Computed values

| crystal | symmetry | case | theory | remark | computed energy band gap [eV] | experiment |
|---|---|---|---|---|---|---|
| CuAsS | - | film, in (001) orientation,, thickness ≈ 11 Å, Li substituted for the outermost As | PBE+D4 | doubtful: so small a gap may close between the k-points | 0.03 | - |
| SnTiZr$_{2}$N$_{4}$Cl$_{4}$ | Fmm2 | freestanding sheet, 3L | DFT-HSE06 | - | 2.40 | - |
| GeS | - | freestanding sheet | PW91 | - | 1.73 | - |
| (11$\bar{2}$0) Al$_{4}$GaP$_{4}$As surface | R3m | film 7.8 angstroms in thickness | DFT-HSE06 | - | 2.04 | - |
| Rb3BrI2 | P4/mmm | (110) surface, 12.1 Å film | vdW-DF-C09 | - | 3.56 | - |
| 3R-WS$_{2}$ | - | freestanding sheet, 1L | PW91 | - | 1.93 | WS2 (R3m): optical gap = 1.95 eV (film, 1 layer, 295 K, micro-photoluminescence peak) |
| Hg$_{3}$Li | - | film, in (0001) orientation,, slab thickness of about 7 Å | DFT (LDA) | - | 0.00 | - |
| (110) antifluorite Li$_{2}$Se surface | Fm$\bar{3}$m | film 12.8 angstroms in thickness | RPBE | - | 3.43 | - |
| wurtzite AlAs | P63mc | - | DFT-HSE06 | - | 2.44 | AlAs (phase not stated): band gap = 2.23 eV (4 K, indirect) |
| tetragonal BiOI | - | - | revPBE+D3(BJ) | - | 1.68 | band gap = 1.7 eV (tetragonal) |
| Pt$_{2}$SnS$_{2}$Se$_{4}$ | C2 | freestanding sheet, 2L | DFT (LDA) | - | 1.18 | - |
| (001) Ge$_{2}$Si surface | Cmcm | slab thickness 6.6 Å, H-passivated | HSE06@PBE | - | 1.38 | - |
| GaAl$_{5}$N$_{6}$ | P31m | - | HSE06@PBE | - | 4.95 | - |
| YInGa2Al2N6 | Cm | - | DFT-PBEsol | - | 1.57 | - |
| InS | R3m | - | HSE06@PBE | - | 1.32 | InS (orthorhombic, Pnnm): band gap = 1.9 eV |
| W2MoSi6 | C222 | - | DFT-HSE06 | - | 0.36 | - |
| Al$_{2}$InAs$_{3}$ | P3m1 | - | HSE06@PBE | - | 1.58 | - |
| MgSiN$_{2}$ | P3m1 | - | PBEsol+D3 | - | 1.49 | MgSiN2 (Pna21): band gap = 5.6 eV (X-ray emission and absorption) |
| 2H-SnS$_{2}$ | - | - | PBE+D3(BJ) | - | 1.23 | band gap = 2.3 eV (hexagonal) |
| (0001) AlGaO$_{3}$ surface | R$\bar{3}$ | film 13.4 angstroms in thickness | DFT-PBE | - | 3.52 | AlGaO3 (alloy, R-3c): band gap = 6.45 eV (film, XPS energy-loss onset) |
| NaNbSeS | P-6m2 | (11-20) surface, 8.5 Å film | DFT (LDA) | doubtful: the gap is so narrow that the bands may be crossed or inverted | 0.14 | - |
| Zn$_{3}$STe$_{2}$ | C222 | - | DFT-PBEsol | - | 1.03 | - |
| (010) GaPtCa surface | Pnma | film 8.8 angstroms in thickness | DFT-PBEsol | - | 0.00 | - |
| BAs | Fmm2 | freestanding sheet, 2L | DFT-PBE | doubtful: the cell's symmetry or starting geometry may have kept it from a lower structure | 0.48 | bulk BAs (zincblende, F-43m): band gap = 1.82 eV |
| (0001) VGe$_{2}$ surface | P6$_{2}$22 | film 8.8 angstroms in thickness | DFT-PBEsol | - | 0.00 | - |
| ZrCdS$_{3}$ | R$\bar{3}$c | - | HSE06@PBE | - | 2.16 | - |
| Sc2GaAlN4 | P3m1 | - | TPSS | - | 2.74 | - |
| (11$\bar{2}$0) BiNaS$_{2}$ surface | R$\bar{3}$m | film 8.0 angstroms in thickness | DFT-PBEsol | - | 1.80 | BiNaS2 (alloy, Fm-3m): band gap = 1.4 eV (nanostructure, optical absorption) |
| Al$_{2}$ScYO$_{6}$ | R32 | - | GW (G0W0@PBE) | - | 6.38 | - |
| (10$\bar{1}$1) Cd$_{2}$CaSb$_{2}$ surface | P$\bar{3}$m1 | film 14.2 angstroms in thickness | DFT-PBEsol | - | 0.43 | - |
| ScSbSeTe$_{2}$ | R3m | - | LDA (VWN) | - | 0.83 | - |
| TiMgO$_{3}$ | - | film, in (0001) orientation,, thickness ≈ 9 Å, Sr substituted for the outermost Mg | DFT-PBEsol | - | 2.48 | - |